## fcc titanium
DFT-PBEsol results
N(E) within ~0.2 eV of EF: 1.647 states/eV per atom
Fermi velocity averaged over the Fermi surface: 3.551 10⁵ m/s

## GeSi₂O₆ [C222, #21], -1% uniaxial strain along [001]
rigid-ion Morse (force field) results
strain energy Es: 0.404 meV atom⁻¹
applied uniaxial stress (σ > 0 for tension): -0.849 GPa

## NiAs-type cobalt arsenide
PET-OMat-S (machine-learned potential) results
average volume per atom: 13.9 A^3/atom
lab value: CoAs (Cmcm): volume 13.43 Å³/atom (diffraction)

## TlVF₄ [C2/c, #15]
PBE+U results
net magnetic moment μ: 0.33 μB per atom

## CuPd₅P₂As₂ [Fmm2, #42], +1.2% biaxial strain in the (010) plane
DFT-PBEsol results
N(E) within ~0.2 eV of EF: 0.626 states/eV per atom
strain energy Es: 2.003 meV atom⁻¹
average in-plane stress (tensile positive): 1.391 GPa

## Mg₂Sn₂GeO₈ [C2/m, #12]
PBE0@PBE results
calculated smallest direct gap: 4.357 eV

## Mn₆ZnGeC₂ [P4/mmm, #123]
DFT-PBEsol results
N(E) within ~0.2 eV of EF: 0.761 states/eV per atom
spin polarization around the Fermi energy: -43.43 %
largest atomic spin magnetic moment: 2.185 Bohr magnetons

## KNbF₃ [Pm-3m, #221], at 12 GPa
vdW-DF-cx results
average volume per atom: 14.0 A^3/atom

## HfCo₂GeSi₄ [Pm, #6]
DFT-PBE results
average of the 13 shortest interatomic distances from the Ge site: 2.977 angstrom

## zinc telluride, +2.4% biaxial strain in the (001) plane
PET-OMat-S (machine-learned potential) results
remark: without LO-TO splitting
highest Γ-point phonon frequency: 161 cm^-1
lab value: unstrained ZnTe (zinc blende, F-43m): highest zone-centre phonon 177 cm⁻¹ (single crystal, 300 K, off-resonance Raman)

## niobium dioxide [Fm-3m, #225], at 6 GPa
MACE-MPA-0 (machine-learned potential) results
lowest zone-center optical phonon frequency (negative if imaginary): 224.3 cm^-1

## Al₈AsP₃Sb₄ [R3m, #160], at 4.5 GPa
DFT-PBEsol results
average volume per atom: 23.5 A^3/atom

## W₂MoO₉ [P4/mmm, #123], at 6 GPa
DFT (LDA) results
calculated bandgap energy: 0.00 eV

## nickel phosphorus triselenide [R3, #146], +0.75% biaxial strain in the (0001) plane
r²SCAN+rVV10 results
electron effective mass: 1.34 m₀

## HfVS₄, 2D sheet, +4% biaxial strain in its plane
RPBE results
calculated bandgap energy: 0.00 eV

## ordered GaP₀.₅Sb₀.₅ [P-4m2, #115], on the lattice of In2PSb
DFT-HSE06 results
calculated bandgap energy: 0.00 eV

## MnFePtNi₅ [P4/mmm, #123], -3% biaxial strain in the (100) plane
DFT-PBE results
N(E) within ~0.2 eV of EF: 0.802 states/eV per atom
spin polarization around the Fermi energy: -29.52 %
largest atomic spin magnetic moment: 3.177 Bohr magnetons

## V2AuGa [P4/mmm]
vdW-DF-cx results
remark: doubtful
N(E) within ~0.2 eV of EF: 0.863 states/eV per atom
Fermi velocity averaged over the Fermi surface: 2.591 10⁵ m/s

## rock-salt cadmium sulphide [Fm-3m, #225]
r²SCAN+rVV10 results
average volume per atom: 20.1 A^3/atom
lab value: CdS (F-43m): volume 24.81 Å³/atom (diffraction)

## Sn₂S₃O₁₂ [R-3, #148], -2% biaxial strain in the (0001) plane
rev-vdW-DF2 results
strain energy Es: 0.661 meV atom⁻¹
average in-plane stress (tensile positive): -0.658 GPa

## IrPt [Pm-3m, #221]
DFT-r2SCAN results
E_form: 0.42 eV atom⁻¹

## Cd₂AsI [P3m1, #156]
PET-OMAD-S+D3(BJ) (machine-learned potential) results
elastic stiffness coefficient c44: 2.62 GPa
Hill-averaged Poisson ratio: 0.377

## 2H-Si₀.₅Ge₀.₅
DFT-r2SCAN results
average volume per atom: 21.4 A^3/atom

## B₂NAs [P-6m2, #187]
rev-vdW-DF2 results
average volume per atom: 13.4 A^3/atom

## Ag₂TaNbO₆ [R-3, #148]
SevenNet-0 (machine-learned potential) results
average volume per atom: 12.6 A^3/atom

## HfWO₄ [P2₁, #4], +3.6% uniaxial strain along [100]
DFT-r2SCAN results
strain energy Es: 11.58 meV atom⁻¹
applied uniaxial stress (σ > 0 for tension): 9.670 GPa

## Au2Ge2S5 [P-3m1]
PET-OMat-S (machine-learned potential) results
remark: without LO-TO splitting
highest Γ-point phonon frequency: 240 cm^-1

## ZrSiO4 [Cmmm], at 6 GPa
DFT-r2SCAN results
direction-averaged hole mass mh (harmonic mean): 1.658 m₀

## Ta2Nb2Si3Ge [Pm], +0.75% biaxial strain in the (001) plane
DFT (LDA) results
N(E) within ~0.2 eV of EF: 0.427 states/eV per atom

## HgZn₃S₃Se [P3m1, #156]
DFT-PBE results
remark: doubtful
mean electronic dielectric constant ε∞: 7.276

## ordered Ga₀.₅Al₀.₅N [P3m1, #156], +1% biaxial strain in the (0001) plane, other dimensions held
DFT-PBEsol results
strain energy Es: 3.291 meV atom⁻¹
average in-plane stress (tensile positive): 4.722 GPa

## ordered Ga₀.₆₂₅Al₀.₃₇₅S [P3m1, #156]
PET-MAD-S 1.6+D3(BJ) (machine-learned potential) results
average volume per atom: 21.5 A^3/atom